crystal  space group  case  method  remark  result  expt.
In$_5$Ni$_2$  C2/m  -  DFT-PBEsol  -  mean distance from the Ni site to its 6 nearest neighbours 2.621 Å  -
BiCu$_3$In$_2$  Amm2  at 10 GPa  DFT-PBEsol  -  volume 16.9 Å³ per atom  -
CuCNS  P63mc  -4.5% uniaxial strain along [11-20]  DFT-PBEsol  -  calculated band gap 1.77 eV  unstrained CuCNS (P63mc): band gap = 3.6 eV
O$_2$SSbZr$_4$  P$\bar{6}$m2  -  TM  -  density of states within about 0.2 eV of the Fermi level 0.524 states/eV per atom  -
As4Se2S3  C2/c  -  DFT (LDA)  doubtful: it includes the strain energy of another functional's geometry  energy of formation -0.04 eV per atom  -
LiLuNiSn  F$\bar{4}$3m  -  WC  -  calculated smallest direct gap 0.943 eV  -
GePtO4  I41md  -  DFT-PBEsol  without LO-TO splitting  top optical phonon 822 cm⁻¹  -
MgS  P6$_3$mc  -  HSE06@PBE  -  calculated smallest direct gap 4.496 eV  -
HgReF6  R-3  -  DFT-PBEsol  -  calculated band gap 0.00 eV  -
CSe$_2$Sn$_6$  C2/m  -  DFT-r2SCAN  -  energy of formation 0.26 eV per atom  -
α-Bi2SeO5  Aem2  +5.4% shear strain between [001] and [100]  DD-RSH-CAM  -  calculated band gap 4.96 eV  -
S$_2$Se$_4$Ta$_2$Zr  P3m1  -  optB88-vdW  -  density of states within about 0.2 eV of the Fermi level 0.636 states/eV per atom  -
Heusler AlCo$_2$Ti  Fm$\bar{3}$m  -  DFT-HSE06  doubtful  density of states within about 0.2 eV of the Fermi level 0.219 states/eV per atom; spin polarisation near the Fermi level 78.46 %; largest spin moment on one atom 1.166 μB  ordered moment = 0.35 μB (for Co)
Ag$_2$Li$_7$Mg$_5$Ni$_4$  Cm  -0.5% biaxial strain in the (001) plane  PET-OMAD-S (machine-learned potential)  -  volume 14.7 Å³ per atom  -
Ag$_2$LiSb$_2$Yb  P$\bar{3}$m1  +3% biaxial strain in the (0001) plane, other dimensions held  DFT-r2SCAN  doubtful  energy relative to the unstrained cell 16.98 meV/atom  -
As$_2$Be  P2$_1$/c  at 5 GPa  DFT-r2SCAN  -  hole mass (harmonic mean over directions) 0.309 m_e  -
Cd$_3$SSe$_2$  P3m1  +1.2% uniaxial strain along [0001]  Stillinger-Weber (force field)  -  energy relative to the unstrained cell 1.134 meV/atom; uniaxial stress, positive in tension 1.134 GPa  -
BaFeLa$_2$S$_5$  I4/mcm  spins alternating (101) planes  DFT-r2SCAN  -  calculated smallest direct gap 0.403 eV  -
Mg2Hg2SSe3  R3m  -1.5% uniaxial strain along [1-100]  TASK  -  calculated smallest direct gap 0.943 eV  -
Co$_2$Ga$_5$Sr  Immm  -  DFT-HSE06  -  elastic Debye temperature 322.1 K  -
BaO$_6$Rh$_2$Sr  P3m1  -  MS2  -  density of states within about 0.2 eV of the Fermi level 0.544 states/eV per atom  -
N  Immm  at 3 GPa  DFT (LDA)  -  calculated band gap 6.31 eV  N2 (Pa-3): optical gap = 8.5 eV (film, 6 K, VUV absorption)
C$_2$Cr$_3$N$_3$Ta$_2$  P3m1  -  DFT-PBEsol  -  volume 9.2 Å³ per atom  -
Co5Fe3  Cmmm  -  PBEsol+SOC  -  density of states within about 0.2 eV of the Fermi level 1.018 states/eV per atom; largest spin moment on one atom 2.650 μB; largest orbital moment on one atom, in size 0.085 μB  -
C$_5$FeO$_5$  C2/c  -2% biaxial strain in the (001) plane  HISS  -  calculated smallest direct gap 5.482 eV  -
VPt2SSe5  Cm  -  HSE06+D3(BJ)  -  largest spin moment on one atom 1.354 μB  -
Pd$_2$Se$_3$  R$\bar{3}$m  on the lattice of Pd2Te3  rev-vdW-DF2  -  calculated band gap 0.00 eV  -
ZnInGaSe2Te2  C2  -  DFT-PBEsol  -  energy of formation -0.44 eV per atom  -
Ag$_2$Nb$_5$  I4/mmm  +2.4% biaxial strain in the (110) plane  DFT-r2SCAN  -  lattice constant a 3.359 Å; lattice constant c 22.63 Å; density 8.859 g/cm³; mean distance to the nearest neighbour 2.779 Å; shortest distance from Ag to its first shell of neighbours 2.792 Å; longest distance from Ag to its first shell of neighbours 3.359 Å  -
KCoF3  P4/mmm  -  SCAN  doubtful: it includes the strain energy of another functional's geometry  energy of formation -2.64 eV per atom  -
Se$_6$Sn$_2$Ti  -  nanosheet, +4% biaxial strain in its plane  BLYP  -  electron affinity 5.59 eV  -
CrCu$_2$S$_4$  I$\bar{4}$2m  -  DFT (LDA)  doubtful: it includes the strain energy of another functional's geometry  energy of formation -0.47 eV per atom  -